| Compound | Space group | Case | Method | Result | experiment |
|---|---|---|---|---|---|
| Pd3CuH4 | No. 55 | - | r²SCAN | K0 84 GPa | - |
| YTiRuO6 | No. 12 | - | r²SCAN | lowest optical phonon frequency at Γ 41 cm^-1 | - |
| LiCd2 | No. 180 | (0001) facet | r²SCAN | WF 3.93 eV | - |
| Sc2Si2O7 (scandium disilicate) | No. 12 | temperature: 300 | Boltzmann equation in PET-MAD, on a structure that the potential relaxed and DFT didn't | direction-averaged lattice thermal conductivity at 300 K from the phonon BTE with a machine-learning interatomic potential 10.10 W/mK; largest principal value of the lattice thermal conductivity tensor at 300 K (machine learning interatomic potential, phonon BTE) 11.04 W/mK; LTC in the most thermally resistive direction at 300 K from the phonon Boltzmann equation with MLIP force constants 9.11 W/mK; κL anisotropy (max/min) at 300 K from the phonon BTE with an ML potential 1.21; directionally averaged lattice thermal conductivity κL of the isotopically pure crystal at 300 K from the phonon BTE with an ML potential 10.12 W/mK; mean frequency-normalised phonon linewidth at 300 K from MLIP-based Boltzmann transport 1.87 % | thermal conductivity = 9.3 W/(m K) (polycrystal, 295 K, steady-state thermoreflectance) |
| Mg14Ti7O12N9 | No. 164 | - | r2SCAN, from the optical spectrum | Drude plasma energy ħω_p 2.81 eV | - |
| MgZrN2 | R-3m | temperature: 300 | Boltzmann equation in PET-MAD, on a structure that the potential relaxed and DFT didn't | direction-averaged lattice thermal conductivity at 300 K from the phonon BTE with a machine-learning interatomic potential 16.11 W/mK; largest principal value of the lattice thermal conductivity tensor at 300 K (machine learning interatomic potential, phonon BTE) 18.47 W/mK; LTC in the most thermally resistive direction at 300 K from the phonon Boltzmann equation with MLIP force constants 11.39 W/mK; κL anisotropy (max/min) at 300 K from the phonon BTE with an ML potential 1.62; directionally averaged lattice thermal conductivity κL of the isotopically pure crystal at 300 K from the phonon BTE with an ML potential 16.67 W/mK; mean frequency-normalised phonon linewidth at 300 K from MLIP-based Boltzmann transport 1.89 % | - |
| ZnGaAlSiAs4 | No. 82 | - | HSEsol | magnetization M 0.00 μB/atom | - |
| GaSiCN | No. 25 | - | r²SCAN | magnetization M 0.00 μB/atom | - |
| ErInO3 | No. 73 | - | r²SCAN | calculated density 7.98 g cm⁻³; E_compound − E_competing phases 33 meV/atom | - |
| Sc4SiN3 | No. 194 | - | r²SCAN | mean imaginary relative permittivity ε″ due to interband transitions in the 800–2500 nm range 23.7; volume-normalized absorption cross-section of a small spherical particle in water, averaged over λ = 700–1350 nm 8.6 μm² per μm³; volume-normalized absorption cross-section of a small spherical particle in water, averaged over λ = 400–700 nm 22.1 μm² per μm³ | - |
| ordered GeSe0.25S0.75 | No. 2 | - | r2SCAN+D4 | calculated density 4.40 g cm⁻³; E_compound − E_competing phases 21 meV/atom | - |
| TmAgGeTe3 | No. 156 | - | r2SCAN+rVV10 | rigidity modulus 16 GPa; modulus of elasticity 44 GPa | - |
| KCrF3 | Pnma | - | r²SCAN | volume per atom 14.5 Å^3/atom | KCrF3 (I4/mcm): volume = 14.69 Å³/atom (diffraction) |
| tetragonal lead titanate | - | - | G0W0 with spin-orbit coupling | calculated band gap Eg 3.31 eV | - |
| RbTi3Bi5 | No. 191 | - | r2SCAN+rVV10 | rigidity modulus 15 GPa; modulus of elasticity 39 GPa | - |
| WBSe3 | No. 160 | - | r2SCAN+rVV10 | K0 52 GPa | - |